crystal	symmetry	case	functional	remark	result	measured
Ba2MgAs2	Ibam, no. 72	-	PBEsol	-	direction-averaged hole mass mh (harmonic mean) 0.280 m0	-
ScCuO3	Pbcm, no. 57	-	PBEsol	-	V/N 11 Å³/atom	-
MnNi10	C2/m, no. 12	under uniaxial strain of +2.4% in the [010] direction	PBEsol	-	a 12.45 Å; length of lattice vector b 3.563 Å; c lattice constant 5.455 Å; theoretical density 9.133 g/cc; avg. NN distance rNN 2.427 Å; minimum first-shell distance around Mn 2.442 Å	-
SrCaCr2O8	I-4m2	-	CAM-B3LYP+SOC	without LO-TO splitting	highest-frequency Γ mode without LO–TO splitting 988 cm^-1	-
BaSiCl6	Fm-3m, no. 225	-	r²SCAN	-	electron effective mass 0.59 m0	-
In8N3As4Bi	P3m1, no. 156	-	PBEsol	-	ΔEf 0.1 eV/atom	-
Hf5Te4	I4/m, no. 87	shear strain of +4.5% between the [001] and [100] directions	r²SCAN	-	density of states within about 0.2 eV of the Fermi energy 0.533 states/eV per atom; elastic strain energy 8.404 meV per atom; shearing stress 2.461 GPa	-
In3AlN3Sb	Pm, no. 6	-	PBEsol	-	density of states within about 0.2 eV of the Fermi energy 0.197 states/eV per atom	-
C6H6Cl6FeO9Ru2	P-1, no. 2	0.5 GPa	r²SCAN	-	largest local magnetic moment (spin contribution) 3.499 Bohr magnetons	-
Co4Ru5	I4/mmm, no. 139	under uniaxial strain of +1% in the [110] direction	PET-MAD-S 1.6 (machine-learned potential)	-	elastic strain energy 1.074 meV per atom; σ (uniaxial, tension positive) 2.916 GPa	-
Sr2Pd3O5	Cmmm	at 15 GPa	r²SCAN	-	V/N 13 Å³/atom	-
Ba2TcSe4	I4/mmm	+1.2% biaxial strain in the (100) plane	r²SCAN	-	density of states within about 0.2 eV of the Fermi energy 0.563 states/eV per atom; elastic strain energy 1.867 meV per atom; mean in-plane normal stress in the tension-positive convention 0.927 GPa	-
Li3PTe2S2	Pc, no. 7	-	PBEsol	doubtful	electron effective mass 0.92 m0	-
Ti6PtAl2	P-62m, no. 189	-	PBEsol	-	density of states within about 0.2 eV of the Fermi energy 1.027 states/eV per atom	-
Ag3Cu3Ga2	Pmmm, no. 47	-	HSE06	-	computed E_gap 0.0 eV	-
Rb2Pb2AsP	R3m, no. 160	-	SevenNet-l3i5 (machine-learned potential)	without LO-TO splitting	highest-frequency Γ mode without LO–TO splitting 226 cm^-1	-
Sn8SiC7	P3m1, no. 156	2 GPa	r²SCAN+rVV10	-	a 3.173 Å; c lattice constant 31.21 Å; theoretical density 6.478 g/cc; avg. NN distance rNN 2.036 Å; avg. 1NN shell distance (Sn site) 2.173 Å	-
tungsten(VI) oxytetrabromide	I4, no. 79	(001) in-plane biaxial strain of -2.25%, no out-of-plane cell relaxation	B3PW91	-	computed smallest direct gap 2.039 eV	-
CaLa2SnO6	R-3, no. 148	-	GW (G₀W₀@HSE06)	-	computed E_gap 6.4 eV	-
Y2Sc2BiSe3	Cmmm, no. 65	-	PBEsol	-	V/N 23 Å³/atom	-
SrScO3	Pm-3m, no. 221	-	r²SCAN	-	V/N 14 Å³/atom	-
BiSeI	P21/m	-	DD-RSH-CAM	-	computed E_gap 2.0 eV	BiSeI (Pnma): band gap = 1.31 eV (single crystal, optical measurement)
YHfNO2	I212121	at 10 GPa	TASK	-	direction-averaged hole mass mh (harmonic mean) 1.010 m0	-
Cu4CdHgI8	Amm2	-	PBEsol	-	direction-averaged hole mass mh (harmonic mean) 0.428 m0	-
cinnabar (mercuric sulfide)	P3221, no. 154	(11-20) in-plane biaxial strain of +1.5%, no out-of-plane cell relaxation	r²SCAN+rVV10	-	computed E_gap 2.0 eV	unstrained HgS (P3121): band gap = 2.0 eV (red form)
CaScIn6	P4/mmm, no. 123	-	HSE06	doubtful: it includes the strain energy of another functional's geometry	ΔEf -0.4 eV/atom	-
Fe2Te	Cmcm, no. 63	in the Ni2Te lattice	HISS	-	net magnetic moment μ 2.0 μ_B/atom	-
Ti2Mo2Ru	I4/mmm, no. 139	under uniaxial strain of +2.4% in the [100] direction	LDA	-	density of states within about 0.2 eV of the Fermi energy 0.513 states/eV per atom	-
Hf3TaCu4	P4/mmm, no. 123	-	PBEsol	-	density of states within about 0.2 eV of the Fermi energy 1.165 states/eV per atom	-
NaRhF6	R-3, no. 148	(0001)-plane biaxial strain: +0.5%	r²SCAN	doubtful: the cell may not be fully relaxed	V/N 14 Å³/atom	-
Pb3STe2	P-3m1, no. 164	-	HISS	-	computed E_gap 1.1 eV	-
Pb4Si3	R3m, no. 160	in the Sn4Si3 lattice	SCAN	-	density of states within about 0.4 eV of the Fermi energy 0.197 states/eV per atom	-